formula, space group, case, theory, result, measured
T′-phase lanthanum cuprate, -, -2% biaxial strain in the (001) plane, vdW-DF3-opt1, average volume per atom 13.8 Å³ per atom, unstrained La2CuO4 (Cmce): volume 13.58 Å³/atom (diffraction)
V₅Cu, Cmmm, -, r2SCAN, DOS near EF (about ±0.2 eV) 1.110 states/eV per atom; intraband plasma frequency ωp (isotropic average) 4.565 eV; directionally averaged resistivity–mean free path product 7.801 10⁻¹⁶ Ω m², -